Within PBE, Bi4PO4Cl (C2/m) is found to have an a-axis lattice constant of 12.60 Å, a b lattice parameter of 3.883 Å, a length of lattice vector c of 8.138 Å, a mass density of 8.237 g/cm³, a mean distance to the closest neighbouring atom of 2.403 Å and a lattice angle β of the conventional cell of 102.0 deg.
Within PBEsol, V substituting for Mo in HfMoN2 (P-6m2) (11.1% V) is found to have an a-axis lattice constant of 2.969 Å, a length of lattice vector c of 5.489 Å, an average bond length at the dopant site (6 nearest neighbors) of 2.127 Å and a relative change in volume per atom of -0.680 %.
ordered In0.75Ga0.25Se (Cm) was studied in PBE+D3(BJ), where its a-axis lattice constant equals 16.62 Å, its b lattice parameter equals 3.965 Å, its length of lattice vector c equals 6.886 Å, its mass density equals 5.394 g/cm³, its mean distance to the closest neighbouring atom equals 2.588 Å and its lattice angle β of the conventional cell equals 97.92 deg.
Within PBE+D3(BJ), cadmium chloride (CdCl2) (P-4m2) is found to have an a-axis lattice constant of 4.044 Å, a length of lattice vector c of 5.236 Å, a mass density of 3.556 g/cm³, a mean distance to the closest neighbouring atom of 2.493 Å and a mean separation ⟨d⟩ between chlorine and its 2 closest neighbors of 2.493 Å. Experimentally, CdCl2 (R-3m) has a density of 4.08 g/cm³.
LiSnCl3 (R3c) was studied in PBE, where its a-axis lattice constant equals 7.010 Å and its length of lattice vector c equals 18.46 Å.
LiFe6Ge4 (R-3m) was studied in PBEsol, where its a-axis lattice constant equals 4.958 Å, its length of lattice vector c equals 19.15 Å, its mass density equals 7.728 g/cm³, its mean distance to the closest neighbouring atom equals 2.423 Å and its closest atom–atom distance equals 2.408 Å. Experimentally, LiFe6Ge4 (R-3m) has a = 5.052, c = 19.675 Å (powder X-ray diffraction). Experimentally, LiFe6Ge4 (monoclinic, C2/m) has a density of 7.1 g/cm³ (directly measured, not X-ray density).
An As substitutional on Sn in ordered Sn0.125Ge0.875 (Cm) (1/4 substitution) was studied in PBEsol, where its a-axis lattice constant equals 15.11 Å, its b lattice parameter equals 4.074 Å, its length of lattice vector c equals 7.100 Å, its average bond length at the dopant site (4 nearest neighbors) equals 2.521 Å and its relative change in volume per atom equals -1.025 %.
cadmium magnesium selenide (Cd2MgSe3) (I-4m2) was studied in PBEsol, where its a-axis lattice constant equals 4.282 Å, its length of lattice vector c equals 18.00 Å, its mass density equals 4.889 g/cm³, its mean distance to the closest neighbouring atom equals 2.603 Å and its closest atom–atom distance equals 2.572 Å.
Within PBE, ordered W0.5Mo1.5N (Imm2) is found to have an a-axis lattice constant of 4.211 Å, a b lattice parameter of 4.240 Å, a length of lattice vector c of 8.230 Å, a mass density of 11.29 g/cm³, a mean distance to the closest neighbouring atom of 2.119 Å and a closest atom–atom distance of 2.108 Å.
An As substitutional on S in Pb4SSe2Te (Pmmm) (1/4 substitution) was studied in r2SCAN, where its a-axis lattice constant equals 4.377 Å, its b lattice parameter equals 6.238 Å, its length of lattice vector c equals 8.805 Å, its average bond length at the dopant site (6 nearest neighbors) equals 2.996 Å and its relative change in volume per atom equals -0.239 %.
titanium nitride (TiN) (I4/mmm) ((001) biaxial strain, ε∥ = +3%) was studied in PBE, where its a-axis lattice constant equals 3.093 Å and its length of lattice vector c equals 4.199 Å.
InGaAsSb (P3m1) was studied in PBE, where its a-axis lattice constant equals 4.368 Å and its length of lattice vector c equals 7.203 Å.
Within PBEsol, calcium tin hydride (Ca3SnH2) (Cmcm) is found to have an a-axis lattice constant of 8.743 Å, a b lattice parameter of 11.21 Å and a length of lattice vector c of 5.210 Å. As measured, Ca3SnH2 (Cmcm) has a = 8.866, b = 11.371, c = 5.22 Å (296 K, diffraction, on the paper's own axes).
Within PBEsol, a Co substitutional on Cu in NiAs-type SnCu (1/16 substitution) is found to have an a-axis lattice constant of 4.085 Å, a length of lattice vector c of 5.007 Å, an average bond length at the dopant site (8 nearest neighbors) of 2.570 Å and a relative change in volume per atom of -1.324 %.
Within r2SCAN, Ga3As2Sb (P3m1) is found to have an a-axis lattice constant of 4.122 Å and a length of lattice vector c of 10.10 Å.
WMoS2Se2 (Cm) was studied in PBE+D3(BJ), where its a-axis lattice constant equals 12.59 Å, its b lattice parameter equals 3.221 Å, its length of lattice vector c equals 11.14 Å, its mass density equals 7.455 g/cm³, its mean distance to the closest neighbouring atom equals 2.441 Å and its lattice angle β of the conventional cell equals 98.27 deg.
Within PBE+D3(BJ), an Al substitutional on Nb in tungsten niobium oxide (WNbO4) (P-6m2) (1/4 substitution) is found to have an a-axis lattice constant of 2.869 Å, a length of lattice vector c of 9.864 Å, an average bond length at the dopant site (6 nearest neighbors) of 1.965 Å and a relative change in volume per atom of -1.464 %.
InAl2P3 (P3m1) was studied in PBEsol, where its a-axis lattice constant equals 3.962 Å, its length of lattice vector c equals 9.716 Å, its mass density equals 3.290 g/cm³, its mean distance to the closest neighbouring atom equals 2.390 Å and its closest atom–atom distance equals 2.352 Å.
Mg2ZnO3 (Immm) was studied in PBE, where its a-axis lattice constant equals 3.031 Å, its b lattice parameter equals 4.277 Å, its length of lattice vector c equals 9.077 Å, its mass density equals 4.572 g/cm³, its mean distance to the closest neighbouring atom equals 2.125 Å and its closest atom–atom distance equals 2.119 Å.
Within PBEsol, a Nb substitutional on Hf in Hf2CO (R-3m) (1/14 substitution) is found to have an a-axis lattice constant of 3.219 Å, a length of lattice vector c of 15.83 Å, an average bond length at the dopant site (6 nearest neighbors) of 2.308 Å and a relative change in volume per atom of -0.452 %.
Within r2SCAN, a C substitutional on N (next to 4 Hf and 2 Zr) in hafnium zirconium nitride (HfZr2N3) (I4/mmm) (16.7% C doping) is found to have an a-axis lattice constant of 3.239 Å, a length of lattice vector c of 13.77 Å, an average bond length at the dopant site (6 nearest neighbors) of 2.287 Å and a relative change in volume per atom of 1.238 %.
indium scandium oxide (InScO3) (R32) was studied in PBEsol, where its a-axis lattice constant equals 5.408 Å, its length of lattice vector c equals 14.47 Å, its mass density equals 5.649 g/cm³, its mean distance to the closest neighbouring atom equals 2.096 Å and its mean separation ⟨d⟩ between indium and its 6 closest neighbors equals 2.196 Å.
Within r2SCAN, NbPb2 (P6222) is found to have an a-axis lattice constant of 5.618 Å and a length of lattice vector c of 7.624 Å.
tin silicide (SnSi2) (C2/m) was studied in PBE, where its a-axis lattice constant equals 13.63 Å, its b lattice parameter equals 4.136 Å, its length of lattice vector c equals 5.871 Å, its mass density equals 3.876 g/cm³, its mean distance to the closest neighbouring atom equals 2.444 Å and its lattice angle β of the conventional cell equals 115.1 deg.